formula  symmetry  system  method  remark  result  observed
cubic ordered Sr₀.₂₅Ca₀.₇₅O  Pm3̄m  +3% biaxial strain parallel to (001)  DFT-HSE06  -  calculated smallest direct gap 4.802 eV  -
orthorhombic scandium(III) sulfide (Sc₂S₃)  Fddd  -  DFT-HSE06  -  calculated smallest direct gap 2.024 eV  band gap 2.8 eV
orthorhombic Al₂AsO₈P  Cmmm  lattice fixed to that of Al₂PSbO₈  DFT-PBEsol  doubtful  static k value 15.3  -
tetragonal BaSe₄W  I4₁/amd  -  DFT-PBEsol  without LO-TO splitting  highest-frequency Γ mode without LO–TO splitting 318 1/cm  -
Ga6AlAs7  R3m  -  DFT-r2SCAN  -  volumetric mass density 5.052 g cm⁻³; average nearest-neighbor distance 2.454 Å; lattice parameter a 4.009 Å; c-axis length 68.70 Å; ⟨dNN⟩ (As site, 4-fold coordination) 2.455 Å  -
Au5In  P4/mmm  -  DFT-PBEsol  -  min. optical phonon freq. at Γ (imag. as negative) 40.46 1/cm  -
ZrTa5Pt2  P-4m2  -  EAM (force field)  without LO-TO splitting  highest-frequency Γ mode without LO–TO splitting 273 1/cm  -
orthorhombic Ge₂PdPt₅Si  Amm2  -  DFT-PBEsol  without LO-TO splitting  highest-frequency Γ mode without LO–TO splitting 345 1/cm  -
trigonal HgS₂TeZn₂  P3m1  -  PET-MAD-S 1.6 (machine-learned potential)  -  formation energy from the elements -0.58 eV atom⁻¹  -
GaBiTe2  R-3m  -  DFT-HSE06  -  calculated energy gap 0.37 eV  -
orthorhombic TeTi₅  Cmmm  under 4 GPa pressure  DFT-PBEsol  -  volumetric mass density 6.128 g cm⁻³; average nearest-neighbor distance 2.780 Å; relative volume change -3.043 %  -
monoclinic ordered CdS₀.₇₅Te₀.₂₅  Cm  -1% uniaxial deformation along [100]  PET-OMAD-S (machine-learned potential)  -  min. optical phonon freq. at Γ (imag. as negative) 25.41 1/cm  -
orthorhombic Be₂CdSTe₂  C222  -  rSCAN  doubtful: it includes the strain energy of another functional's geometry  formation energy from the elements -0.31 eV atom⁻¹  -
tetragonal ordered Hf₀.₅Zr₁.₅P  I4mm  -  DFT-HSE06  without LO-TO splitting  highest-frequency Γ mode without LO–TO splitting 345 1/cm  -
trigonal CdPb₄SnTe₆  P3̄m1  -  N12  doubtful  effective mass of electrons 0.13 m_e  -
cubic gallium vanadate (GaVO₄)  F4̄3m  -  r2SCANh+SOC  -  calculated smallest direct gap 5.087 eV  -
hexagonal B₂Co₃Gd  P6/mmm  -  DFT-HSE06  -  magnetic moment per atom 1.36 μ_B/atom  saturation moment per atom 1.15 μB
orthorhombic AlMg₂Pd₂  Immm  -  DFT-HSE06  without LO-TO splitting  highest-frequency Γ mode without LO–TO splitting 372 1/cm  -
tetragonal Cu₂MoNi  P4mm  -  DFT-PBEsol  -  elastic Debye temperature θD 434.9 K  -
VS2  R-3m  -1.6% biaxial strain in the (0001) plane  HSE06+D3(BJ)  -  calculated energy gap 0.00 eV  -
half-Heusler CuMgSb  F4̄3m  -  PET-OMAD-S (machine-learned potential)  -  V/N 19.5 A^3/atom  volume 19.55 Å³/atom (diffraction)
tetragonal Ag₂CdGeSe₄  I4̄  -  PET-MAD-S 1.6 (machine-learned potential)  -  bulk modulus B 48 GPa  -
rhombohedral HfMgO₆ScY  R3  -1.2% biaxial strain parallel to (0001)  DFT-PBEsol  -  strain energy Es 3.744 meV atom⁻¹; mean in-plane stress (negative in compression) -4.199 GPa  -
orthorhombic CdInPt₂  Pmm2  -  DFT-HSE06  -  bulk modulus B 153 GPa  -